Computed values

ZrTaW2Si8 (C222), -3% uniaxial strain along [100] by PBE (remark: doubtful: it includes the strain energy of another functional's geometry) -> energy difference ΔE with respect to the unstrained lattice 15.44 meV atom⁻¹
LuCuNI (P3m1) by PBEsol -> frequency of the lowest Γ-point optical mode (negative values denote imaginary frequencies) 49.13 cm⁻¹
HfCo6Ge4Si2 (P-6m2), +2% biaxial strain in the (11-20) plane by PBEsol -> volume per atom 13 Å^3/atom
KNbSe3 (R3m) by HSE06@PBE -> theoretical direct gap Eg,dir 1.651 eV
PbHgS2 (P3m1) by r2SCAN -> me* 0.20 m_0
rock-salt zirconium nitride (Fm-3m) by PBEsol -> Fermi-level density of states 0.333 states/eV per atom, mean Fermi speed 10.30 10⁵ m/s
titanium nitride (TiN) (P6_3/mmc) by PBE -> volume per atom 10 Å^3/atom; vs experimental value: TiN (Fm-3m): volume 9.49 Å³/atom (diffraction)
Pb3Si (P3m1) by PBE -> frequency of the lowest Γ-point optical mode (negative values denote imaginary frequencies) 11.00 cm⁻¹
InSn (Pm-3m) by PBE (remark: doubtful) -> energy per atom referenced to the Cmme structure 22.66 meV atom⁻¹
LaRh3Si2 (P6/mmm) by r2SCAN (remark: doubtful) -> electronic DOS in a window of about ±0.2 eV centered on the Fermi energy 0.223 states/eV per atom
tin selenide (SnSe), ultrathin sheet, +1.5% biaxial strain in its plane by SevenNet-l3i5 (machine-learned potential) -> energy difference ΔE with respect to the unstrained lattice 2.304 meV atom⁻¹, mean in-plane 2D stress (positive = tensile) 0.500 N/m
SnPbSeTe (P2_1/m), -2.4% biaxial strain in the (100) plane by PBEsol -> maximum first-shell bond length around tellurium 3.196 Å, (100) out-of-plane strain 1.876 %
Li2O (Fm-3m), -1% biaxial strain in the (111) plane by PBE+D3(BJ) -> energy difference ΔE with respect to the unstrained lattice 0.998 meV atom⁻¹, mean in-plane stress (negative in compression) -2.124 GPa
WSSe, ultrathin sheet by PBE0@PBE -> theoretical direct gap Eg,dir 3.063 eV
Ba2SrTi3O9 (Pmm2), -1% uniaxial strain along [010] by PBE -> energy difference ΔE with respect to the unstrained lattice 0.760 meV atom⁻¹, axial stress under uniaxial loading (tensile positive) -1.917 GPa
SnGeBi4Te8, ultrathin sheet by HSEsol (remark: doubtful: the k-points may have missed a band edge, or a crossing of bands) -> theoretical electronic band gap 0.4 eV
NbW2Mo2 (Cm), +3.6% biaxial strain in the (001) plane by PBE -> electronic DOS in a window of about ±0.2 eV centered on the Fermi energy 0.485 states/eV per atom, energy difference ΔE with respect to the unstrained lattice 50.44 meV atom⁻¹, mean in-plane stress (negative in compression) 13.58 GPa
hexagonal lithium antimonide (P6_3/mmc) by PBEsol -> Voigt–Reuss–Hill shear modulus 24.52 GPa, Young's modulus (Voigt–Reuss–Hill average) 56.77 GPa, stiffness matrix element C11 72.87 GPa, stiffness matrix element C12 14.43 GPa, stiffness matrix element C13 -0.13 GPa
tantalum pentoxide (Ta2O5) (Cmmm), -1% biaxial strain in the (010) plane by HSE06@PBE -> theoretical direct gap Eg,dir 4.704 eV; vs experimental value: unstrained Ta2O5 (Amm2): band gap 4.0 eV (powder, diffuse reflectance)
W2CoPt (Pmm2), at 2 GPa by WC -> theoretical electronic band gap 0.0 eV
Bi2ScAlO6 (P4/mmm) by HSEsol -> theoretical electronic band gap 1.7 eV
InGaP2 (P3m1), P3m1 order with 38% unlike pairs by LDA -> density 4.638 g/cm^3, average nearest-neighbor distance 2.390 Å, a-axis lattice constant 3.948 Å, unit-cell parameter c 26.15 Å
ScBa2Ni3O7 (Pmmm), at 8 GPa by PET-OMat-S (machine-learned potential) -> volume per atom 12 Å^3/atom
V13Ni3 (P4/mmm) by LDA (remark: doubtful: it includes the strain energy of another functional's geometry) -> ΔEf -0.1 eV per atom
B2SbAs (P-4m2) by GW (G0W0 from PBE) -> theoretical electronic band gap 1.3 eV
cubic perovskite magnesium titanate by HSE06 -> theoretical direct gap Eg,dir 3.735 eV; vs experimental value: MgTiO3 (R-3): band gap 3.7 eV (298 K)
RuFeS4 (P2/m), +1% biaxial strain in the (010) plane by PBEsol -> maximum first-shell bond length around iron 2.249 Å, (010) out-of-plane strain -0.633 %
nickel antimonide (NiSb) (F-43m) by PBE -> volume per atom 23 Å^3/atom; vs experimental value: NiSb (P63/mmc): volume 17.22 Å³/atom (diffraction)
BST50 (BaSrTi2O6) (P4/mmm), +1.5% biaxial strain in the (001) plane, other dimensions held by PET-OMat-S (machine-learned potential) -> energy difference ΔE with respect to the unstrained lattice 6.636 meV atom⁻¹, mean in-plane stress (negative in compression) 5.355 GPa
EuGa2S2Se2 (Pm) by PBE -> ΔEf -1.1 eV per atom
sodium antimonite (NaSbO2) (P4mm), -1% biaxial strain in the (110) plane by HSE06@PBE -> theoretical electronic band gap 1.5 eV
CoAgZn2 (P4/mmm), +0.5% biaxial strain in the (001) plane by r2SCAN -> mean Fermi speed 5.431 10⁵ m/s